Calculated properties

With DFT-HSE06, we obtain for Mo3 O36 Sc17 Tc1 (space group P1) a calculated Eg of 1.48 eV. Calculations on La1 Li8 Mg48 O64 Sc7 (space group I4/mmm) with DFT-HSE06 yield a calculated Eg of 6.20 eV. Calculations on Be2 P4 Pb1 Si1 (space group I-4) with DFT-HSE06 yield a calculated Eg of 0.63 eV. Calculations on Cu1 Lu1 S2 (space group Pnma) with DFT-HSE06 yield a calculated Eg of 2.71 eV. Calculations on Bi4 S3 Te3 (space group R3m) (start: r²SCAN) with GW (G₀W₀@r2SCAN) yield a calculated Eg of 0.78 eV. Experimentally, Bi2Te1.5S1.5 (alloy, R-3m) has a band gap of 0.2 eV (ARPES at 10-80 K). With DFT-r2SCAN, we obtain for Ag2 Cd1 Pm1 (space group Fm-3m) (remark: 4f levels left out) a calculated Eg of 0.00 eV. With DFT-HSE06, we obtain for perovskite calcium stannate a calculated Eg of 4.19 eV. Experiment gives CaSnO3 (Pnma) an optical gap of 4.44 eV (at an unstated temperature). With DFT-r2SCAN, we obtain for As1 K1 Zn1 (space group P6_3/mmc) a calculated Eg of 0.83 eV. With DFT-HSE06, we obtain for Al15 Ga32 In1 O72 (space group P3) a calculated Eg of 5.32 eV. Calculations on Ba1 Se4 Y2 (space group Pnma) with DD-RSH-CAM with spin-orbit coupling yield a calculated Eg of 2.49 eV. Calculations on Cu2 K1 Se4 Ta1 (space group Ama2) with DD-r2SCANH with spin-orbit coupling yield a calculated Eg of 3.01 eV. With DFT-HSE06, we obtain for β-zirconium nitride bromide a calculated Eg of 2.39 eV.